Calculated properties

At the hybrid DFT (HSE06) level, rhombohedral Ti-Nb-Mo compound TiNbMo₃ in R3m shows a calculated bandgap of 0.0 eV.
At the hybrid DFT (HSE06) level, monoclinic Ca₂O₂Cl₃ in C2/m (uniaxial [100] strain of -3%) shows a calculated bandgap of 0.0 eV.
At the SOGGA11-X level, orthorhombic indium gallium aluminum phosphide (In₃GaAl₂P₆) in Pmm2 shows a calculated bandgap of 4.0 eV.
According to vdW-DF3-opt1, Nb2AsP in Pc has a calculated bandgap of 0.0 eV.
According to hybrid DFT (HSE06), PtNi5 in P-6m2 (remark: doubtful: the cell isn't fully relaxed) has a calculated bandgap of 0.0 eV.
According to hybrid DFT (HSE06), monoclinic scandium gallium aluminum nitride (Sc₂GaAlN₄) in C2/m (at 8 gigapascals) has a calculated bandgap of 2.2 eV.
According to DFT (LDA), In4P2NSb in P3m1 has a calculated bandgap of 0.0 eV.
According to rev-vdW-DF2, rhombohedral moly disulfide (-0.8% isotropic strain within the (0001) plane) has a calculated bandgap of 0.9 eV.
According to r²SCAN+D3(BJ)-ATM, hexagonal Al₅C₃N in P6₃mc (uniaxial [11-20] strain of +0.5%) has a calculated bandgap of 1.1 eV. In experiments on unstrained Al5C3N (alloy, P63/mmc), the band gap is 2.2 eV.
According to HSEsol, hexagonal La₂Cu₂GeAl in P-6m2 has a calculated bandgap of 0.0 eV.
At the vdW-DF-cx level, tetragonal Sc-Au-Zn compound Sc₃Au₂Zn in P4/mmm shows a calculated bandgap of 0.0 eV.
At the LDA (VWN) level, tetragonal Sr-La-Zn compound SrLa₃Zn₂ in P4/mmm shows a calculated bandgap of 0.0 eV.
At the hybrid DFT (HSE06) level, monoclinic RbKTl₂Cu₄Te₄ in C2/m shows a calculated bandgap of 1.2 eV.
At the DFT (r2SCAN) level, trigonal Li₄Se₃S in P3m1 (sheared by +5.4% between the [0001] and [11-20] axes) shows a calculated bandgap of 0.7 eV.
According to DFT (PBEsol), rhombohedral potassium calcium indium iodide (KCa₂InI₆) in R3 has a calculated bandgap of 3.1 eV.
According to r²SCAN+D4, orthorhombic MgSO₄ (anhydrous magnesium sulfate) in Cmcm has a calculated bandgap of 6.5 eV.
At the HSE06+D3(BJ) level, trigonal Nb₃S₅Se in P3m1 shows a calculated bandgap of 0.0 eV.
At the hybrid DFT (HSE06) level, trigonal Mg₂Cd₄S₃Se₃ in P3m1 shows a calculated bandgap of 2.1 eV.
At the DFT (r2SCAN) level, InAl3Ga3P4Sb3 in Cm (-3% biaxial strain in the (001) plane) shows a calculated bandgap of 0.5 eV.
At the DFT (PBEsol) level, rhombohedral magnesium cadmium zinc oxide (Mg₂CdZn₂O₅) in R-3m (uniaxial [1-100] strain of +0.75%) shows a calculated bandgap of 1.4 eV.
According to DFT (r2SCAN), rhombohedral lead cadmium sulfide (Pb₄CdS₅) in R-3m has a calculated bandgap of 0.8 eV.
At the hybrid DFT (HSE06) level, hexagonal lanthanum thallium selenide (LaTlSe₂) in P6₃/mmc shows a calculated bandgap of 2.3 eV.
At the hybrid DFT (HSE06) level, tetragonal potassium calcium phosphide (KCaP) in P4/nmm shows a calculated bandgap of 1.5 eV.
According to hybrid DFT (HSE06), monoclinic Ag₂HgSiSe₃Te in Cm (+0.75% isotropic strain within the (001) plane) has a calculated bandgap of 0.8 eV.
At the hybrid DFT (HSE06) level, trigonal Ba-La-Ni-Bi compound BaLaNi₂Bi₂ in P-3m1 shows a calculated bandgap of 0.0 eV.
According to DFT (r2SCAN), Hg4Se3S in P-43m has a calculated bandgap of 0.0 eV.
At the hybrid DFT (HSE06) level, orthorhombic Li₃Lu₂ScPt₃Sn₃ in Imm2 shows a calculated bandgap of 1.0 eV.
At the DFT (PBEsol) level, HgZnCd2SSe3 in Cm shows a calculated bandgap of 0.3 eV.
At the TASK level, trigonal SrPbSO₆ in P312 shows a calculated bandgap of 2.7 eV.
At the N12 level, rhombohedral lutetium gallium aluminum oxide (LuGaAl₂O₆) in R3m shows a calculated bandgap of 3.2 eV.
According to HISS+SOC, HfO2 in Pnma has a calculated bandgap of 7.3 eV. In the lab, HfO2 (monoclinic, P21/c) shows a band gap of 6.0 eV (approximate).
At the hybrid DFT (HSE06) level, rhombohedral Ca-Ag-Sn compound Ca₂Ag₃Sn in R-3m shows a calculated bandgap of 0.0 eV.